Simulation summary

In4GeS3 (space group I4/mmm), uniaxial strain ∥ [100]: +1% / PBEsol / calculated band gap: 0.00 eV
Cu2HgSiSeS3 (space group Cm) / PET-MAD-S 1.6 (machine-learned potential) / cell volume per atom: 20.0 Å³/atom
Zr2N2Se (space group P63/mmc), +1% biaxial strain in the (0001) plane / HISS / softest optical mode frequency at q = 0 (negative if unstable): 73.09 cm⁻¹
BaMn2PAs (space group I4mm) / optB86b-vdW+SOC / calculated band gap: 0.00 eV
lead tungstate (space group Cmcm) / HSE06 / calculated band gap: 2.24 eV [experiment: PbWO4 (I41/a): optical gap 4.3 eV (exciton peak from polarized reflectivity)]
Sc2Te2Se (space group Cc) / r2SCAN / ΔEf: -1.57 eV atom⁻¹
LiAgAl2Te3Se (space group Cm) / PBEsol / ΔEf: -0.54 eV atom⁻¹
BaPt2Zn2 (space group I4/mmm), under 3 GPa / PBEsol (remark: without LO-TO splitting) / highest Γ-point phonon frequency: 184 cm⁻¹